NiSi3P4 (I-42m), +2% equibiaxial strain in (001), other strain components zero
functional: GGA-PBEsol
energy relative to the unstrained cell: 10.24 meV/atom
mean in-plane stress, positive in tension: 4.608 GPa

LaYO3 (P3m1), at 3 GPa
functional: PBE0
calculated band gap: 6.36 eV

ordered Sc0.5In0.5N (P4/mmm), biaxially strained by -2% in the (001) plane
functional: r²SCAN
energy relative to the unstrained cell: 12.46 meV/atom
mean in-plane stress, positive in tension: -8.382 GPa

TiNbC2 (P4/mmm)
functional: GGA-PBEsol
bulk modulus: 296 GPa

ZrTiN (Pmn2_1)
functional: GGA-PBEsol
remark: without LO-TO splitting
top optical phonon: 588 cm-1

wurtzite ZnO (P63mc), -1.5% biaxial strain in the (0001) plane, other dimensions held
functional: HSE06@PBE
calculated smallest direct gap: 2.635 eV
measured: unstrained ZnO (P63mc): band gap = 3.2 eV (bulk)

ordered In0.5Al0.5N (P3m1), biaxially strained by +1.6% in the (0001) plane
functional: r²SCAN
energy relative to the unstrained cell: 6.535 meV/atom
mean in-plane stress, positive in tension: 5.019 GPa

Ga2AlP2N (I-4m2)
functional: DFT-LDA
calculated smallest direct gap: 0.631 eV

TiTaCN (P4/mmm)
functional: MACE-MPA-0 (machine-learned potential)
elastic constant C44: 140.1 GPa
Poisson's ratio (Hill average): 0.259
longitudinal speed of sound in a polycrystal: 7.300 km/s
transverse speed of sound in a polycrystal: 4.164 km/s
elastic Debye temperature: 632.5 K

dimagnesium silicate (Fd-3m), under uniaxial strain of +2.4% in the [001] direction, other dimensions fixed
functional: WC
remark: doubtful
hole mass (harmonic mean over directions): 3.617 m_e

rock-salt barium monotelluride, under uniaxial strain of -1.5% in the [110] direction
functional: WC
remark: doubtful
mean electron mass: 0.35 m_e

CuAu-ordered Ga0.5Al0.5N (P-4m2), biaxially strained by +0.5% in the (001) plane
functional: HSE06@PBE
calculated smallest direct gap: 4.140 eV

L12 AuPd3
functional: PET-OMAD-S (machine-learned potential)
remark: without LO-TO splitting
top optical phonon: 209 cm-1

SrSb (P-62m)
functional: GGA-PBEsol
remark: doubtful: the k-mesh, or the interpolation on it, may be too coarse
lowest optical phonon at the zone centre (negative if imaginary): 25.12 cm⁻¹

CaLa (P4/mmm)
functional: r2SCAN+D4
calculated band gap: 0.00 eV

rock-salt caesium chloride
functional: GGA-PBEsol
remark: without LO-TO splitting
top optical phonon: 98 cm-1
measured: CsCl (Pm-3m): highest zone-centre phonon = 101 cm⁻¹ (film, far-infrared transmission)

hexagonal tungsten monocarbide (P-6m2)
functional: r²SCAN
resistivity times mean free path, ρλ (along c): 32.02 10⁻¹⁶ Ω m²

HfNbN (P4/nmm)
functional: PET-OMat-S (machine-learned potential)
elastic constant C44: 95.54 GPa
Poisson's ratio (Hill average): 0.295
longitudinal speed of sound in a polycrystal: 5.558 km/s
transverse speed of sound in a polycrystal: 2.999 km/s
elastic Debye temperature: 411.1 K

β-elemental tin (I4_1/amd), biaxially strained by +1.6% in the (001) plane
functional: r²SCAN
density of states within about 0.2 eV of the Fermi level: 0.453 states/eV per atom
mean Fermi velocity: 13.39 10⁵ m/s
Drude plasma energy (mean over directions): 9.016 eV
Drude plasma energy (in the basal plane): 9.288 eV
Drude plasma energy (along c): 8.445 eV
resistivity times mean free path, ρλ (mean over directions): 8.740 10⁻¹⁶ Ω m²

AlB2-type vanadium diboride (P6/mmm), at 15 GPa
functional: r²SCAN
volume: 7.4 Å³/atom
measured: VB2 (P6/mmm) at ambient pressure: volume = 7.82 Å³/atom (diffraction)

zinc-blende AlAs (F-43m), +0.75% biaxial strain in the (110) plane
functional: GGA-PBEsol
lowest optical phonon at the zone centre (negative if imaginary): 348.4 cm⁻¹

2H-zinc monosulfide, biaxially strained by +0.75% in the (0001) plane
functional: Stillinger-Weber (force field)
energy relative to the unstrained cell: 0.646 meV/atom
mean in-plane stress, positive in tension: 0.692 GPa

rock-salt tantalum(IV) carbide
functional: DFT-LDA
remark: without LO-TO splitting
top optical phonon: 569 cm-1

lithium magnesium nitride (F-43m)
functional: PET-OMat-S (machine-learned potential)
energy of formation: -0.69 eV/atom